Simulation summary

With DFT-HSE06, we obtain for ZnSbO2I (P2_1/m) (remark: doubtful: it relaxed to a cell whose proportions differ from the given one's by over 8%) a volume of 22.6 Å³/atom.
With PET-OMAD-S (machine-learned potential), we obtain for Sr2Ca2Pb2P2BiSb (Cm) a volume of 31.0 Å³/atom.
Calculations on TaNb3 (P4/nmm) with DFT-PBEsol yield a volume of 17.5 Å³/atom.
Calculations on Pd3Cu2 (R-3m) (at 8 GPa) with DFT-HSE06 yield a volume of 13.3 Å³/atom.
With PET-MAD-S 1.6 (machine-learned potential), we obtain for LaAlWO6 (P312) a volume of 12.8 Å³/atom.
Calculations on MgO (R-3m) with PET-MAD-S 1.6 (machine-learned potential) yield a volume of 9.4 Å³/atom. Experiment gives MgO (Fm-3m) a volume of 9.31 Å³/atom (296 K, diffraction).
With PET-OMAD-S (machine-learned potential), we obtain for LaScGa2 (Fm-3m) a volume of 21.9 Å³/atom.
With rVV10, we obtain for GeBi2S4 (R-3m) a volume of 25.2 Å³/atom.
With SevenNet-0 (machine-learned potential), we obtain for AuYO2 (P63/mmc) a volume of 15.0 Å³/atom.
Calculations on GeC (R-3m) (-0.5% biaxial strain in the (0001) plane) with DFT-r2SCAN yield a volume of 12.2 Å³/atom.
Calculations on LaScAg2F8 (I4/mmm) with BLYP yield a volume of 15.1 Å³/atom.
With DFT (LDA), we obtain for Al5N2PAs2 (Cm) a volume of 15.9 Å³/atom.
With DFT-HSE06, we obtain for TaPd2 (Cmcm) (-0.8% biaxial strain in the (001) plane) a volume of 15.5 Å³/atom. As measured, unstrained TaPd2 (Immm) has a volume of 15.36 Å³/atom (diffraction).
With DFT-PBEsol, we obtain for GaAsSSe3 (P1) a volume of 25.2 Å³/atom.
With DFT-r2SCAN, we obtain for Ag3BiTe4 (C2/m) a volume of 27.9 Å³/atom.
Calculations on Bi3AlS6 (R3m) with rVV10 yield a volume of 24.8 Å³/atom.
With PBEsol+D3, we obtain for LaAu2ZnSi (I-4m2) a volume of 19.5 Å³/atom.
With PET-OMAD-S+D3(BJ) (machine-learned potential), we obtain for orthorhombic tridymite (silicon dioxide) (C222_1) (+1.6% uniaxial strain along [100]) a volume of 14.7 Å³/atom. Measurements on unstrained SiO2 (C2221) find a volume of 15.08 Å³/atom (diffraction).
Calculations on chalcopyrite zinc silicon nitride (at 4.5 GPa) with DFT-PBEsol yield a volume of 10.0 Å³/atom.
With optB88-vdW, we obtain for Pb3SiGe4 (R3m) a volume of 29.8 Å³/atom.
Calculations on Cu3Sn (I4/mmm) with r2SCAN+SOC yield a volume of 14.0 Å³/atom. When Cu3Sn (Cmcm) is measured, the volume is 14.29 Å³/atom (293 K, diffraction).
With DFT-HSE06, we obtain for YNbP2 (R-3m) a volume of 18.6 Å³/atom.
With DFT-PBEsol, we obtain for Pd2AuZn3 (P4/mmm) (+0.5% biaxial strain in the (001) plane) a volume of 14.3 Å³/atom.
With DFT-r2SCAN, we obtain for In2OTe2 (I4_1md) a volume of 39.9 Å³/atom.
With DFT-r2SCAN, we obtain for PtRh3 (P4/mmm) a volume of 14.1 Å³/atom.
With DFT-r2SCAN, we obtain for Ga4BP4Sb (R3m) (at 6 GPa) a volume of 18.8 Å³/atom.
With DFT-PBEsol, we obtain for Sc6Sn2SiTe3 (C2/m) (remark: doubtful: it relaxed to a cell whose proportions differ from the given one's by over 8%) a volume of 23.8 Å³/atom.
With WC, we obtain for Cu7Ge (Fm-3m) a volume of 11.9 Å³/atom.
With PET-MAD-S 1.6 (machine-learned potential), we obtain for tin(IV) sulfide (P2_1) a volume of 29.8 Å³/atom.
With PET-OMat-S (machine-learned potential), we obtain for MgHg2Te3 (Imm2) (at 4 GPa) a volume of 32.8 Å³/atom.
Calculations on Sc3Se2S (Immm) (+1% uniaxial strain along [001]) with SevenNet-0 (machine-learned potential) yield a volume of 19.7 Å³/atom.
Calculations on YNiP (P6_3/mmc) with DFT-r2SCAN yield a volume of 16.8 Å³/atom.